We ran r2SCAN+rVV10 on NiFeP (P4/nmm, no. 129) and found that its crystallographic density Dx is 7.15 g/cm³, its decomposition energy (negative if stable) is 33 meV atom⁻¹, its cohesion energy is 4.88 eV/atom and its N(EF) is 0.30 per eV per atom. When IrCd2Na3O6 (C2/m, no. 12) is calculated with DFT (PBE), the volume per atom is 12.9 Å³ per atom. In experiments on IrCd2Na3O6 (C2/m), the volume is 12.34 Å³/atom (diffraction). When ScGa (I41/amd) is calculated with DFT (PBE), the crystallographic density Dx is 4.72 g/cm³, the cohesion energy is 3.98 eV/atom and the N(EF) is 0.95 per eV per atom. We ran a Pourbaix diagram (r2SCAN+U, with tabulated energies of ions and oxides) on MnBiTeO6 (C2/c, no. 15) and found that its max. dissolved or volatilized atom fraction (O and H not counted, pH 0, E = 1.23 to 1.8 V) is 100 %, its volume ratio of oxygen-containing solid products to the parent phase at its least stable potential between 1.23 and 1.8 V at pH 0 is 0.4 and its maximum aqueous decomposition free energy ΔG_pbx between 1.23 and 1.8 V at pH 0 is 0.14 eV/atom. When SbO2F (C2/m) is calculated with HSE06 hybrid DFT, the calculated electronic band gap is 2.36 eV. When AuCuRb2C4 (P-3m1, no. 164) is calculated with r2SCAN meta-GGA, the ΔEf is 0.23 eV/atom. We ran HSE06 hybrid DFT on NiO (Fm-3m) and found that its ΔEf is -1.48 eV/atom. Experimentally, it has a formation enthalpy of -239.7 kJ/mol (rocksalt, 298 K). When Al3FeZr2 (R-3m, no. 166) is calculated with DFT (PBE), the crystallographic density Dx is 5.22 g/cm³, the decomposition energy (negative if stable) is 20 meV atom⁻¹, the cohesion energy is 5.07 eV/atom and the N(EF) is 0.95 per eV per atom. When zavaritskite (BiOF) is calculated with rev-vdW-DF2, the ΔEf is -1.93 eV/atom. We ran r2SCAN+rVV10 on Ra2BaCl6 (P-62m) and found that its crystallographic density Dx is 4.91 g/cm³, its decomposition energy (negative if stable) is -3 meV atom⁻¹ and its cohesion energy is 4.49 eV/atom. We ran r2SCAN+U on Mo2WO6 (P4_2nm, no. 102) and found that its magnetic moment per atom is 0.67 μ_B/atom. We ran r2SCAN+rVV10 on Tl2Ag2TiS4 (I-42m) and found that its crystallographic density Dx is 5.20 g/cm³, its decomposition energy (negative if stable) is 61 meV atom⁻¹ and its cohesion energy is 3.80 eV/atom. We ran r2SCAN+rVV10 on LiNiF3 (P1) and found that its calculated electronic band gap is 3.06 eV. When Co2Si5O12 (I-4, no. 82) is calculated with r2SCAN+U, the maximum local moment m_max is 2.51 Bohr magnetons, the saturation magnetization is 0.00 T and the energy of the lowest non-ferromagnetic order relative to the ferromagnetic state is -25 meV per magnetic atom. When Cu4CaSrS4 (P2/m, no. 10) is calculated with DD-r2SCANH with spin-orbit coupling, the DD-r2SCANH minimum direct gap minus fundamental gap is 0.00 eV. When CuNiTh (P6_3/mmc, no. 194) is calculated with r2SCAN meta-GGA, the ΔEf is -0.29 eV/atom.